According to r2SCAN, RbSc2HfTi2N6 (space group P-3m1) has a V/N of 11.9 Å^3/atom.
At the r2SCAN level, NiMoN2 (space group P6_3/mmc, hexagonal) shows a V/N of 9.4 Å^3/atom.
At the r2SCAN+rVV10 level, GeSiS3 (space group P21/c) shows a V/N of 23.1 Å^3/atom.
According to r2SCAN, ScGeV2N2 (space group P6_3/mmc, hexagonal) has a V/N of 11.8 Å^3/atom.
At the r2SCAN level, KAs3O6 (space group Pa-3) (no spin) shows a V/N of 13.4 Å^3/atom.
According to r2SCAN+U, Ba4Ni4SiO3(PO4)(P2O7)3 (space group P1, triclinic) has a V/N of 13.1 Å^3/atom.
According to r2SCAN, BiTiRuO6 (space group P312) has a V/N of 12.7 Å^3/atom.
At the r2SCAN level, Ga3Al5O12 (space group R3c, rhombohedral) shows a V/N of 8.9 Å^3/atom.
At the r2SCAN level, TbNiGe (space group I4_1md, tetragonal) shows a V/N of 18.8 Å^3/atom.
At the r2SCAN level, potassium dioxide (space group Immm, orthorhombic) shows a V/N of 16.8 Å^3/atom. As measured, KO2 (I4/mmm) has a volume of 18.16 Å³/atom (diffraction).
At the r2SCAN+rVV10 level, Al2SbAs (space group P-4m2) shows a V/N of 25.8 Å^3/atom.
At the r2SCAN level, V3Ni10Cu5Pb2 (space group P-4m2, tetragonal) shows a V/N of 13.2 Å^3/atom.
According to r2SCAN, ScNi (space group Pnma, orthorhombic) has a V/N of 16.3 Å^3/atom. Experiment gives ScNi (Pm-3m) a volume of 15.94 Å³/atom (diffraction).
At the r2SCAN level, Ta3Co2Ga2 (space group I4/mmm, tetragonal) shows a V/N of 15.1 Å^3/atom.
According to r2SCAN+rVV10, Na3CuTe2 (space group I4_132, cubic) has a V/N of 29.5 Å^3/atom.
According to r2SCAN+rVV10, Pt2Cu (space group Pnma) has a V/N of 14.0 Å^3/atom.
At the r2SCAN level, Ta3Mo2Bi2 (space group I4/mmm) shows a V/N of 21.2 Å^3/atom.
At the HSE06 level, GeSi7 (space group R-3m, rhombohedral) shows a V/N of 20.4 Å^3/atom.
According to HSE06, Zn2PCl (space group P-3m1, trigonal) has a V/N of 23.4 Å^3/atom.
According to r2SCANh, NaSn2As3 (space group Cmc2_1, orthorhombic) has a V/N of 29.7 Å^3/atom.
At the r2SCAN level, RbTa8B2Te8 (space group Pmn2_1, orthorhombic) shows a V/N of 28.3 Å^3/atom.
According to r2SCAN+rVV10, potassium trivanadate (space group Pc, monoclinic) has a V/N of 16.2 Å^3/atom.
At the r2SCAN level, Mg13Cd4Al12 (space group I-43m, cubic) shows a V/N of 19.9 Å^3/atom.
At the r2SCAN+rVV10 level, Zn15SiSe6S10 (space group R3m, rhombohedral) shows a V/N of 20.8 Å^3/atom.
According to r2SCAN, Co4IrPt4 (space group I4/mmm, tetragonal) has a V/N of 13.6 Å^3/atom.
At the r2SCAN level, inverse Heusler Mn2NiAl shows a V/N of 12.9 Å^3/atom.
According to r2SCAN, MgZnAs4 (space group P222_1, orthorhombic) has a V/N of 22.7 Å^3/atom.
According to HSE06, BeWO4 (space group Pm-3n) has a V/N of 23.3 Å^3/atom.
According to r2SCAN, Ti4NiHg4 (space group I4/mmm) has a V/N of 18.8 Å^3/atom.
According to r2SCAN, Gd8Si4O19 (space group P21) has a V/N of 13.3 Å^3/atom.
At the r2SCANh level, Be8Ge8BiP15 (space group P1, triclinic) shows a V/N of 17.9 Å^3/atom.
According to HSE06, BaGeSi5N8 (space group Pmn21) has a V/N of 12.2 Å^3/atom.